Computed values

PET-OMat-S (machine-learned potential) predicts that Zn4SeTe3 [Cm] has a bulk modulus of 45 GPa.
rVV10 gives an atomically thin sheet of CaOCl [C2/m] (number of layers: 1) a directional harmonic mean hole mass ⟨1/mh*⟩⁻¹ of 1.712 m₀.
MGGAC predicts that the (110) surface of Nb2WMo [F-43m] (4.5 Å film) (remark: doubtful) has a work function of 4.53 eV.
SevenNet-l3i5 (machine-learned potential) gives TiRePd5Cu [Immm] a ΔH_mix relative to Ti2Pd5Cu (I4/mmm) and Re2Pd5Cu (I4/mmm) of -0.181 meV atom⁻¹.
DFT (PBEsol) gives FeCo2Pt5Ni2 [P2/m] a bulk modulus of 248 GPa.
DFT (PBEsol) gives V(Sr)^{0} (next to 3 Pd) in Sr8Pd5Au [I-4] (28-atom cell, μi = μi(pure element)) (remark: doubtful: the cell, or its vacuum, may be too small for this result) a formation energy of 1.33 eV.
DFT (PBEsol) predicts that CsMgBi(100) [P4/nmm] (5.0 Å slab) has an IP of 2.64 eV.
r2SCAN+SOC predicts that InGa2Al2Sb5(010) [Cm] (6.6 Å slab) (remark: doubtful: it includes the strain energy of another functional's geometry) has a surface energy σ of 0.58 J/m².
DFT (r2SCAN) predicts that Te(Si) in 3C-SiC [F-43m] (1/16 substitution) has a substitution energy of 7.22 eV.
hybrid DFT (HSE06) predicts that Ba2Cu2O3 [C2/m] has a closest atom–atom distance of 1.773 Å.
DFT (PBEsol) gives BeZnHg3Te5 [Pm] a theoretical Eg of 0.00 eV.
r2SCAN+rVV10 predicts that V substituting for Pb in rock-salt PbTe [Fm-3m] (1 in 16) has a substitution energy of 0.59 eV.
r2SCAN+D3(BJ) gives an atomically thin sheet of InGeTe3 [P-31m] (thickness of 4 layers) an IP of 5.44 eV.
rMS-RPBEl gives Pb4SnSe4Te [Cm] a theoretical largest spacing between adjacent energy levels near the Fermi level of 0.356 eV and a theoretical electronic gap between occupied and empty levels of 0.356 eV. Measurements on Pb4SnSe4Te (alloy, Fm-3m) find a band gap of 0.14 eV (300 K, handbook value).
DFT (r2SCAN) predicts that Co(Fe) in MnFe2Ga3 [Cmmm] (1/12 substitution) has a substitution energy of 0.06 eV.
DFT (PBEsol) gives V2CrB6(10-10) [P6/mmm] (13.3 Å slab) an avg. NN distance rNN of 1.883 Å, a slab thickness between the outermost nuclei of 11.94 Å and a closest atom–atom distance of 1.659 Å.
PET-OMat-S (machine-learned potential) predicts that TiV5Cr2 [I4/mmm] has a volume of 13.3 A^3/atom.
DFT (r2SCAN) gives BaSrMg12Zn8 [P-6m2] a theoretical Eg of 0.00 eV.
HSEsol predicts that a (10-10) film of Zr8NO2 (about 12 Å thick (on the ordered crystal's own axes), with S for the outermost O) has a work function of 3.25 eV.
SevenNet-0 (machine-learned potential) gives TiRuRhIn [F-43m] a bulk modulus of 186 GPa.
PET-MAD-S 1.6 (machine-learned potential) predicts that Pt(Au) in YRhAuAg [Pmmm] (1/8 substitution) has a substitution energy of -0.62 eV.
DFT (PBEsol) gives Zn(Ag) in SrAgVO4 [P2_1/m] (1/4 substitution) a substitution energy of -0.54 eV.
r2SCAN+rVV10 gives La2FeAlO6(100) [I4/m] (8.1 Å slab) (remark: not the ground state) an E_vac − E_CBM of 4.03 eV.
rVV10 predicts that an atomically thin sheet of SnZnS2 [P6_3mc] (number of layers: 1) has a theoretical Eg of 0.86 eV.
r2SCAN-L predicts that Ca2IrRhGa [C2] has a near-Fermi-level density of states (DOS, window half-width ≈ 0.4 eV) of 0.463 states/eV per atom.
PET-OMat-S (machine-learned potential) predicts that Pt4NiAu [P4/mmm] has a minimum optical phonon frequency ω_min at the Γ point (imaginary modes negative) of 50.03 cm^-1.
PBEsol+D3(BJ) gives the (001) surface of SbP5 [P21/m] (16.3 Å film) a near-Fermi-level density of states (DOS, window half-width ≈ 0.2 eV) of 0.077 states/eV per atom.
HISS gives V(O)^{0} (site 3 of 4) in Mg6CdZnO8 [C2/m] (32-atom supercell) a theoretical largest spacing between adjacent energy levels near the Fermi level of 3.299 eV and a theoretical electronic gap between occupied and empty levels of 3.299 eV.
r2SCAN+rVV10 predicts that CaNi2O5 [Pmmn] has a net magnetization of 0.26 μB per atom.
r2SCAN+D3(BJ) gives Ti(Te)^{0} (site 3 of 3) in TiPt2Se3Te3 [P3m1] (36-atom cell, μi = μi(pure element)) a formation energy of 0.08 eV.
HLE17 gives K2CuCoH6 [P-3m1] an average electron effective mass of 1.01 m₀.
DFT (r2SCAN) predicts that CoPt(100) [P4/nmm] (10.7 Å slab) has an avg. NN distance rNN of 2.467 Å, a slab thickness between the outermost nuclei of 9.459 Å and a closest atom–atom distance of 2.339 Å.